At the GGA-PBE level, SrCa3Hg2Sn2 (space group P-4m2) (remark: doubtful: the gap is so narrow that the bands may be crossed or inverted) shows a calculated band gap Eg of 0.1 eV. When BN (hexagonal (layered), P63/mmc) is measured, the smallest direct gap is 6.42 eV (film, 300 K, photocurrent excitation spectroscopy). According to GLLB-SC, a nanosheet of boron nitride (space group P-6m2) (2 monolayers) has a calculated min. direct gap of 7.706 eV. At the mBJ level, F substituting for O in alpha-quartz SiO2 (space group P3221) (1 in 18) shows a cell spin magnetic moment of 1 μB and a largest atomic spin magnetic moment of 0.345 μB. Experimentally, MgO (phase not stated) has a band gap of 7.8 eV (bulk value, approximate). At the GGA-PBEsol level, h-BN-type magnesium monoxide shows a calculated band gap Eg of 3.3 eV.